[DFT (PBEsol)] Si5Sn3 in P-43m: a = 5.847 Å
[DFT (PBEsol)] As4Ga3In2Sb in Cm: a = 13.88 Å, cell length b = 4.195 Å, lattice parameter c = 10.27 Å, mass density = 5.484 g cm⁻³, average nearest-neighbor distance ⟨dNN⟩ = 2.511 Å, angle between the a and c axes of the conventional cell = 119.4 degrees
[PBE+D3(BJ)] Se6Sn2Ti in P-3m1, substitutional gallium on the tin site, 1 in every 8 substituted: a = 3.725 Å, lattice parameter c = 17.54 Å, avg. dopant–NN distance (6 neighbors) = 2.611 Å, change in cell volume per atom = -2.486 %
[DFT (PBE)] Al6P3As2Sb in P3m1, Si substituting for As (site 2 of 2), 12.5% Si: a = 4.004 Å, lattice parameter c = 19.98 Å, avg. dopant–NN distance (4 neighbors) = 2.399 Å, change in cell volume per atom = -0.137 %
[r2SCAN+D3(BJ)] SSe7W4 in Cm: a = 11.38 Å, cell length b = 6.569 Å, lattice parameter c = 6.780 Å, mass density = 9.010 g cm⁻³, average nearest-neighbor distance ⟨dNN⟩ = 2.487 Å, angle between the a and c axes of the conventional cell = 106.2 degrees
[DFT (r2SCAN)] BaCaO6Ti2 in Amm2: a = 7.797 Å, cell length b = 5.580 Å, lattice parameter c = 5.634 Å
[DFT (PBEsol)] AlSe4V in I-4, +1.2% biaxial strain in the (001) plane: a = 5.519 Å, lattice parameter c = 10.05 Å
[DFT (r2SCAN)] AlInO6Sc2 in R3: a = 5.236 Å, lattice parameter c = 14.00 Å
[PBE+D3(BJ)] BrPTi in Pmmn, substitutional niobium on the titanium site, 1 in every 8 substituted: a = 3.502 Å, cell length b = 4.837 Å, lattice parameter c = 7.542 Å, avg. dopant–NN distance (6 neighbors) = 2.527 Å, change in cell volume per atom = -0.460 %
[DFT-LDA] orthorhombic lanthanum orthochromite, substitutional nitrogen on the oxygen site (site 2 of 2), doped with 8.33% nitrogen (remark: not the ground state): a = 5.395 Å, lattice parameter c = 5.411 Å
[DFT (PBEsol)] ZrN (zirconium(III) nitride) in P63/mmc: a = 3.167 Å, lattice parameter c = 5.647 Å, mass density = 7.127 g cm⁻³, average nearest-neighbor distance ⟨dNN⟩ = 2.310 Å, shortest interatomic distance d_min = 2.310 Å [observed: ZrN (B1, Fm-3m): density 7.3 g/cm³ (X-ray)]
[rev-vdW-DF2] CrOBr (chromium oxide bromide) in Pmmn: a = 3.286 Å, cell length b = 3.852 Å, lattice parameter c = 8.237 Å, mass density = 4.711 g cm⁻³, average nearest-neighbor distance ⟨dNN⟩ = 2.140 Å, mean spacing of neighbouring layers = 8.237 Å [observed: a = 3.232, b = 3.863, c = 8.36 Å (diffraction, on the paper's own axes)]
[DFT (PBEsol)] MgS8Sc4Zn in F-43m: a = 10.48 Å
[DFT (PBEsol)] SiO2 (silicon(IV) oxide) in Fddd: a = 4.738 Å, cell length b = 9.484 Å, lattice parameter c = 14.80 Å
[DFT (PBEsol)] ScMo2Ga4 in I4/mmm: a = 6.479 Å, lattice parameter c = 5.324 Å, mass density = 7.665 g cm⁻³, average nearest-neighbor distance ⟨dNN⟩ = 2.624 Å, shortest interatomic distance d_min = 2.571 Å
[DFT (PBEsol)] spinel dizinc stannate in Fd-3m: a = 8.651 Å, mass density = 6.433 g cm⁻³, average nearest-neighbor distance ⟨dNN⟩ = 2.018 Å, mean separation ⟨d⟩ between tin and its 4 closest neighbors = 1.985 Å [observed: a = 8.627 Å (cubic), density 6.393 g/cm³ (spinel, X-ray density)]
[DFT (PBE)] HfN2V in P-6m2: a = 2.969 Å, lattice parameter c = 5.361 Å, mass density = 10.45 g cm⁻³, average nearest-neighbor distance ⟨dNN⟩ = 2.147 Å, shortest interatomic distance d_min = 2.116 Å
[DFT (PBEsol)] Fe2GeSi in P21: a = 4.525 Å, cell length b = 4.524 Å, lattice parameter c = 4.531 Å, mass density = 7.608 g cm⁻³, average nearest-neighbor distance ⟨dNN⟩ = 2.312 Å, angle between the a and c axes of the conventional cell = 90.62 degrees
[DFT (r2SCAN)] GeSn5N8 in F-43m: a = 8.918 Å
[DFT (PBEsol)] Cd2SeTe in R3m, substitutional phosphorus on the tellurium site, -2.4% biaxial strain in the (0001) plane (cubic {111}), 1 in 7 substituted: a = 4.343 Å, lattice parameter c = 21.89 Å, avg. dopant–NN distance (4 neighbors) = 2.474 Å, change in cell volume per atom = -1.071 %
[DFT-LDA] Al6NiRu in P-6m2, substitutional manganese on the ruthenium site, 1 in every 4 substituted: a = 4.158 Å, lattice parameter c = 7.627 Å, avg. dopant–NN distance (11 neighbors) = 2.564 Å, change in cell volume per atom = -0.901 %
[DFT (r2SCAN)] Ge5Si3Sn2 in Cm, substitutional phosphorus on the germanium site (site 2 of 5), 1 in every 15 substituted: a = 7.112 Å, cell length b = 4.082 Å, lattice parameter c = 16.77 Å, avg. dopant–NN distance (4 neighbors) = 2.479 Å, change in cell volume per atom = -0.146 %
[DFT (PBE)] HfMg14Sn in Amm2: a = 10.36 Å, cell length b = 6.230 Å, lattice parameter c = 11.19 Å
[DFT (PBEsol)] fluorite europous fluoride, substitutional oxygen on the fluorine site, 1 in every 16 substituted: a = 5.723 Å, avg. dopant–NN distance (4 neighbors) = 2.358 Å, change in cell volume per atom = -1.404 %